Computed values

[DFT-HSE06] MgBeZn2Se4 (space group No. 121): electron effective mass = 0.17 electron masses
[DFT-PBEsol] Sc8Ge4S (space group No. 166), at p = 5 GPa: volume = 19.7 Å³ per atom
[PET-OMat-S (machine-learned potential)] Sb2InSe4Cl (space group No. 12) (remark: doubtful: it relaxed to a cell whose proportions differ from the given one's by over 8%): bulk modulus = 24 GPa
[AM05] Mg2Ga (space group No. 190), at p = 2 GPa: density of states within about 0.4 eV of the Fermi level = 0.333 states/eV per atom
[DFT-PBEsol] SnSeTe (space group C2/m), -1% biaxial strain in the (100) plane (remark: doubtful: the average over energy may be far from the value at the Fermi level itself, and can even change the other way): density of states within about 0.2 eV of the Fermi level = 0.432 states/eV per atom
[HSE06+D3] CH3Cl3Sn (space group No. 62), at p = 2 GPa: lattice constant a = 6.092 Å, lattice constant b = 9.179 Å, lattice constant c = 9.983 Å, density = 2.857 g/cm³, mean distance to the nearest neighbour = 1.676 Å, shortest distance from H to its first shell of neighbours = 1.084 Å; vs measured: CH3Cl3Sn (Pnma): a = 6.411, b = 9.564, c = 10.637 Å (293 K, diffraction, on the paper's own axes)
[DFT-r2SCAN] Sc6FeAl2 (space group No. 189): volume = 20.9 Å³ per atom
[PET-OMAD-S (machine-learned potential)] OsGa2 (space group No. 70): formation energy = -0.18 eV per atom
[LAK] Ti4CrMoNi2 (space group No. 123) (remark: doubtful: the cells may be in different spin or electronic states, so their differences needn't come from the stated change): density of states within about 0.2 eV of the Fermi level = 0.859 states/eV per atom
[SevenNet-l3i5 (machine-learned potential)] CoNi2Pb (space group No. 123): volume = 13.7 Å³ per atom
[r2SCAN+D3(BJ)] C4H9PO4Se (space group No. 7), at p = 2 GPa: volume = 9.8 Å³ per atom
[DFT-r2SCAN] TiAu4 (space group No. 62), (001) biaxial strain, ε = -0.75%: density of states within about 0.4 eV of the Fermi level = 0.425 states/eV per atom, energy relative to the unstrained cell = 1.522 meV/atom, mean in-plane stress, positive in tension = -1.857 GPa
[SevenNet-l3i5 (machine-learned potential)] Pb2CdSnTe4 (space group No. 10): lowest optical phonon at the zone centre (negative if imaginary) = 26.40 cm⁻¹
[rev-vdW-DF2] Sb2S2Se (space group No. 166): elastic constant C13 = 20.86 GPa, elastic constant C33 = 39.59 GPa, elastic constant C44 = 24.27 GPa, Poisson's ratio (Hill average) = 0.237
[GW (G₀W₀@HSE06)] 2H-YCuO2 (space group P63/mmc), +2.4% biaxial strain in the (10-10) plane: theoretical band gap = 4.20 eV; vs measured: unstrained YCuO2 (phase not stated): optical gap 3.5 eV
[DFT-PBEsol] Fe7Co9 (space group No. 139) (remark: doubtful): theoretical band gap = 0.00 eV
[DFT-HSE06] perovskite ScVO3: largest spin moment on one atom = 1.615 μB
[RS-DDH] CaK2Se2 (space group No. 164), (10-10) biaxial strain, ε = -0.8%: theoretical band gap = 3.48 eV
[r2SCAN+D3(BJ)] Mo3SSe5 (space group No. 8), (001) biaxial strain, ε = +1.5%: volume = 20.5 Å³ per atom
[DFT-HSE06] K4LiCuAsBi (space group No. 8): theoretical smallest direct gap = 1.539 eV
[DFT (LDA)] C4H2N2Te4 (space group P21/c), at 4.5 GPa: density of states within about 0.4 eV of the Fermi level = 0.309 states/eV per atom
[TASK] Cs2CdSbH (space group No. 11): theoretical band gap = 2.49 eV
[PBEsol+DMFT] Rh6CuNiGa8 (space group No. 139): largest lasting moment of a d shell in the paramagnet = 0.060 μB, largest instantaneous moment of a d shell = 1.164 μB, mass enhancement of the quasiparticles = 1.097
[DFT-r2SCAN] Ti4PdCu (space group No. 97): density = 6.244 g/cm³, mean distance to the nearest neighbour = 2.605 Å, lattice constant a = 6.218 Å, lattice constant c = 4.972 Å, shortest distance from Pd to another atom = 2.486 Å